Simulation summary

## TaSiC2 (R3m), (11-20) surface, 6.4 Å film
PET-MAD-S 1.6 (machine-learned potential) results
surface energy per unit area: 2.26 J/m2

## In₃GaN₄ (#8), (010) face, 8.6 Å thick
DFT-PBEsol results
E_vac − E_VBM: 5.46 eV

## pyrite-type RuSe₂, (001) face, 8.9 Å thick
DFT-PBE results
E_vac − E_VBM: 4.88 eV

## PtPd₃Ni₂Si₃ (#38), (010) face, 21.1 Å thick
DFT-r2SCAN results
DOS within ~0.2 eV of EF: 0.238 states/eV per atom

## Hf₂Zr₃S₁₀ (#12), nanosheet, 2-layer slab
vdW-DF-cx results
theoretical lowest direct bandgap: 1.122 eV

## CoCu (#123)
revTPSS results
remark: doubtful: it includes the strain energy of another functional's geometry
ΔH_mix from the Fm3̄m end members Cu and Co: 156.1 meV atom⁻¹

## 3R-WS₂ (#160), nanosheet, 3-layer slab
rev-vdW-DF2 results
remark: doubtful
EA: 4.04 eV

## Bi₄PO₄Cl (#12)
SevenNet-l3i5 (machine-learned potential) results
lowest optical phonon frequency at Γ (imaginary shown as negative): 22.57 1/cm

## BaNCSCl (#11), (010) face, 4.6 Å thick
RPBE results
E_vac − E_VBM: 6.32 eV

## Ti₂SiGe (#10)
PET-MAD-S 1.6 (machine-learned potential) results
formation energy: -0.51 eV/atom

## Ba₃ZrTi₂O₉ (#35)
DFT-PBEsol results
lattice parameter along the a axis: 5.697 Å
b lattice parameter: 17.10 Å
lattice parameter c: 4.159 Å

## rock-salt ScN (Fm-3m)
WC results
atomic volume: 11.2 Å³ per atom
measured: volume = 11.46 Å³/atom (diffraction)

## Pb2Si3Ge5 (C2)
PET-OMat-S (machine-learned potential) results
atomic volume: 25.7 Å³ per atom

## MgZr₃ (#221), (111) face, 5.1 Å thick
DFT-PBEsol results
avg. NN distance rNN: 2.929 Å
distance between the top and bottom atomic planes of the slab: 2.884 Å
minimum distance between any two atoms: 2.879 Å

## In2AlGaP4 (Cm)
DFT-PBE results
Ga–neighbour distance averaged over the 4 closest atoms: 2.408 Å
Al–neighbour distance averaged over the 4 closest atoms: 2.398 Å

## TiPdSi₂ (#31), neutral point defect Pd_Ti, 32 atoms per supercell, pure elements as reference
DFT-r2SCAN results
remark: doubtful: it includes the strain energy of another functional's geometry
formation energy E_f: 1.35 eV